Within PBE, rock-salt VC [Fm-3m] is found to have an average volume per atom of 9.0 Å3/atom. When it is measured, the volume is 9.14 Å³/atom (diffraction).